Computed values

Ga₅InP₂Sb₄ [P3m1], -1.5% biaxial strain in the (0001) plane
functional: PET-MAD-S 1.6+D3(BJ) (machine-learned potential)
atomic volume: 25.8 A^3/atom

CN₆O [Pnma], +0.75% biaxial strain in the (001) plane
functional: r2SCAN+D3(BJ)
remark: doubtful: the pseudopotential, basis or grid may have caused an error
atomic volume: 13.0 A^3/atom
observed: unstrained CN6O (Pnma): volume = 13.58 Å³/atom (150 K, diffraction)

Al₆HfTiTl₄ [Fmm2]
functional: r2SCAN
atomic volume: 20.7 A^3/atom

AlB2-type B₂Cr [P6/mmm]
functional: SevenNet-0 (machine-learned potential)
atomic volume: 7.7 A^3/atom
observed: volume = 7.82 Å³/atom (diffraction)

Mg4Pt2PdAu [R-3m]
functional: r2SCAN+rVV10+SOC
atomic volume: 15.8 A^3/atom

Ag₃AsS₄ [Pmn2₁], +2% biaxial strain in the (100) plane
functional: PET-OMat-S (machine-learned potential)
atomic volume: 23.6 A^3/atom
observed: unstrained Ag3AsS4 (Pmn21): volume = 22.33 Å³/atom (diffraction)

F₆GaTi [R-3]
functional: SevenNet-0 (machine-learned potential)
atomic volume: 14.3 A^3/atom

BaCdZn₂ [R3m]
functional: PBEsol
atomic volume: 25.8 A^3/atom

Hf₂Si₂V [P4/mbm]
functional: SCAN
atomic volume: 16.2 A^3/atom

CaH₂ [P4₂/mnm]
functional: MACE-MPA-0 (machine-learned potential)
atomic volume: 15.5 A^3/atom
observed: CaH2 (Pnma): volume = 12.25 Å³/atom (150 K, diffraction)

ordered ScSi₀.₂₅Ge₀.₇₅ [Cm], Cm order
functional: r2SCAN
atomic volume: 18.8 A^3/atom

AgPd₈ [I4/mmm]
functional: PBEsol
atomic volume: 14.9 A^3/atom

AsSbZn [P3m1], -4.5% biaxial strain in the (0001) plane
functional: optPBE-vdW
atomic volume: 21.9 A^3/atom

CdHgMgPbSe₄ [I-4], at 6 GPa
functional: r2SCAN
atomic volume: 27.7 A^3/atom

S₂Sc₂Se₃Zn₂ [P-3m1]
functional: PET-MAD-S 1.6+D3(BJ) (machine-learned potential)
atomic volume: 23.1 A^3/atom

Ge₄Ni₄Ti₃ [Immm], at 9 GPa
functional: r2SCAN
atomic volume: 13.1 A^3/atom

ordered MgS₀.₅Te₀.₅ [Fdd2]
functional: r2SCAN
atomic volume: 27.6 A^3/atom

Ba₃O₉ScSn₂ [P-3m1]
functional: r2SCAN
atomic volume: 14.4 A^3/atom

CdHg₂MgSe₄ [I-42m]
functional: r2SCAN
atomic volume: 28.6 A^3/atom

ordered Hg₀.₅Zn₀.₅Se [Ima2]
functional: r2SCAN
atomic volume: 26.0 A^3/atom

BaO₃Si [P2₁2₁2₁], +2.4% biaxial strain in the (001) plane
functional: PBEsol
atomic volume: 16.3 A^3/atom

PtSiTi [P-62m]
functional: LAK
atomic volume: 15.1 A^3/atom

C₂H₆Zn [P2₁/c], at 1 GPa
functional: rVV10
atomic volume: 8.8 A^3/atom
observed: C2H6Zn (P21/c) at ambient pressure: volume = 10.61 Å³/atom (150 K, diffraction)

Pd₁₁Sc₉ [I4/m], at 4 GPa
functional: PET-OMat-S (machine-learned potential)
atomic volume: 17.3 A^3/atom